r2SCAN predicts that As1 Bi1 O3 in P4_1, tetragonal has an energy of formation of -1.31 eV per atom. r2SCAN gives the tantalum antimonide Ta3Sb in Pm-3n, cubic a resistivity at 300 K of 63.5 μΩ cm. PBE gives CoBe in Pm-3m a density of 6.47 g/cm³, an energy above competing phases of -110 meV/atom, a cohesive energy of 4.67 eV/atom and a states at Fermi level of 0.91 per eV per atom. In the lab, it shows a density of 6.307 g/cm³ (X-ray density). r2SCAN gives TiNiSi-type LaPtSn in Pnma a volume of 24.2 Å³ per atom. Experiment gives LaPtSn (Pnma) a volume of 23.63 Å³/atom (diffraction). the Bethe-Salpeter equation (on r2SCAN's bands) predicts that Ag1 N2 Na1 O6 in R-3, rhombohedral has a binding energy of the lowest singlet exciton by the Bethe-Salpeter equation of 2.245 eV, a height of the first bright exciton above the lowest singlet of 1019 meV, a total oscillator strength of the first bright exciton of 1.81 per nm³, a best-polarised oscillator strength of the first bright exciton of 2.7 per nm³ and a height of the lowest singlet exciton above the lowest triplet of 367.5 meV. r2SCAN gives RhPdPt2H in R3m a density of 16.12 g/cm³, an energy above competing phases of 65 meV/atom, a cohesive energy of 4.64 eV/atom and a states at Fermi level of 1.12 per eV per atom. r2SCAN gives HfTi4Ru3 in Im-3m a volume of 15.4 Å³ per atom. r2SCAN gives AlGeF5 in P21 a calculated band gap of 5.34 eV.